crystal	symmetry	system	method	remark	energy of formation [eV/atom]	observed
ZnSiN2	R3m	-	DFT-PBEsol	doubtful	-0.58	-
Al3Co	P4/mmm	-	PET-OMat-S (machine-learned potential)	-	-0.27	Al3Co (phase not stated): formation enthalpy = -36.4 kcal/mol (298 K)
Re2TaTi	Pmmm	-	PET-OMAD-S (machine-learned potential)	-	-0.25	-
Pt3CoSi8	Pmmm	-	DFT-PBEsol	-	-0.54	-
Hg2SbBr	P3m1	-	MACE-MPA-0 (machine-learned potential)	-	-0.13	-
Pt3NbS6Se2	P2/m	-	PBE+D3(BJ)	-	-0.53	-
Ni4GdB4	P42/nmc	-	PBE+U	-	-0.41	-
TiRuBi2O6	P4/mmm	-	SevenNet-l3i5 (machine-learned potential)	-	-1.36	-
NbSeS	P-6m2	-	PBE+D3(BJ)	-	-1.00	-
RuTi	R-3m	-	DFT-PBEsol	-	-0.31	RuTi (Pm-3m): formation enthalpy = -154 kJ/mol (by calorimetry)
CuMgO2	P-6m2	-	PBEsol+D3	doubtful: it includes the strain energy of another functional's geometry	-1.60	-
AlSc4YN6	Cm	-	DFT-PBEsol	-	-1.83	-
Cr2Er3GeSi2	Cmcm	-	DFT-PBE	-	-0.55	-
TiHfSr3O7	I4mm	-	DFT-PBE	doubtful: it includes the strain energy of another functional's geometry	-3.15	-
Sc4YN5	Immm	-	PET-MAD-S 1.6 (machine-learned potential)	-	-2.14	-
MoWS4	-	two-dimensional crystal	DFT-PBEsol	-	-0.95	-
Mg4CuAs3	P-6m2	-	vdW-DF-cx	doubtful: it includes the strain energy of another functional's geometry	-0.23	-
AlGaLa2O6	C2/m	-	DFT (LDA)	-	-3.45	-
LuLaO3	P3m1	-	DFT (LDA)	-	-3.73	-
ReWSe2Te2	P-6m2	-	DFT (LDA)	doubtful: it includes the strain energy of another functional's geometry	-0.08	-
Zn5CdO6	P3m1	-	vdW-DF-C09	-	-1.54	-
InSbSTe2	R3m	-	optB88-vdW	-	-0.31	-
FeLaO3	Pm-3m	-	DFT-PBEsol	-	-2.43	FeLaO3 (Pnma): formation enthalpy = -1351 kJ/mol (compiled experimental thermochemistry)
PbC2SiO8	P3m1	-	SevenNet-0 (machine-learned potential)	-	-0.85	-